First-principles data

crystal, symmetry, case, method, remark, result, lab value
TiCoGe, P63mc, -, HSE06 hybrid DFT, without LO-TO splitting, maximum zone-center phonon frequency (no LO-TO splitting) 287 1/cm, -
GdNi4In, "F-43m, cubic", fixed UNi4In cell, MGGAC, -, net magnetization 1.10 μ_B/atom, "unstrained GdNi4In (F-43m): saturation moment per atom = 1.15 μB (powder, 2 K, SQUID magnetometry)"
TaNbO5, Pm, -, r2SCAN meta-GGA, -, E_f -3.01 eV/atom, -
HgAlInS2Te2, C2, -, DFT (PBEsol), -, calculated smallest direct gap 0.728 eV, -
Ti3CrTe6, "R-3, rhombohedral", -, r2SCAN meta-GGA, -, calculated density 6.090 g/cm3; mean nearest-neighbour (NN) spacing 2.797 Å; lattice parameter a 6.753 Å; lattice constant c 19.91 Å; mean distance d_avg of the 6 nearest atoms from the Cr site 2.804 Å, -
CuAl2-type In2Cu, "I4/mcm, tetragonal", -, DFT (PBEsol), -, D(E) averaged from about 0.4 eV below to about 0.4 eV above EF 0.364 states/eV per atom, -
TaNb2Ni2Al7, "Cm, monoclinic", under an applied pressure of 16 GPa, LDA+SOC, -, calculated energy band gap 0.00 eV, -
Ba7Al3O2, "Cmmm, orthorhombic", -, HSE06 hybrid DFT, -, E_f -0.92 eV/atom, -
ordered GaP0.4As0.2Sb0.4, "I-4m2, tetragonal", -, HSE06 hybrid DFT, doubtful: it includes the strain energy of another functional's geometry, E_f -0.34 eV/atom, -
BaIrPtO6, "P312, trigonal", (0001) in-plane biaxial strain of +0.5%, DFT (PBEsol), -, calculated energy band gap 0.00 eV, -
MnCu3Te2Se2, "Cmm2, orthorhombic", -, SevenNet-l3i5 (machine-learned potential), without LO-TO splitting, maximum zone-center phonon frequency (no LO-TO splitting) 254 1/cm, -
VSTe, "P2/m, monoclinic", -, rVV10, -, bulk modulus B0 39 GPa, -
CaLaAg2Pb2, "P-3m1, trigonal", -, DFT (PBEsol), without LO-TO splitting, maximum zone-center phonon frequency (no LO-TO splitting) 184 1/cm, -
phenanthrene (C14H10), -, -, rVV10, doubtful, conduction-band effective mass 2.91 m_0, -
CAsF5N2OSe2, "P2_1/c, monoclinic", fixed CAsF5N2OS2 cell, rVV10, -, conduction-band effective mass 3.04 m_0, -
CO2, R-3m, at 1.5 GPa, r²SCAN+D3(BJ), -, optical absorption threshold at 10 per micron 8.373 eV; spectral reflectance at 589 nm 5.365 %; RI at 589 nm 1.603; extinction coefficient at 589 nm 0.000; RI at 193 nm 1.849; extinction coefficient at 193 nm 0.000, "CO2 (solid, Pa-3) at ambient pressure: refractive index = 1.41 (at 589 nm)"